Simulation summary

Crystal & Symmetry & Theory & Volume [Å³ per atom] & measured \\
\hline
monoclinic Bi$_{2}$SrBaO$_{6}$ & Cm & DFT (r2SCAN) & 16.2 & - \\
orthorhombic CdZn$_{2}$CuSc$_{3}$Si$_{2}$ & Amm2 & DFT (r2SCAN) & 17.0 & - \\
monoclinic Sc$_{5}$SiSeS$_{3}$ & Cm & HSE12s & 18.6 & - \\
tetragonal calcium tungstate & I4$_{1}$/a & DFT (r2SCAN) & 13.0 & volume 13.04 Å³/atom (298 K, diffraction) \\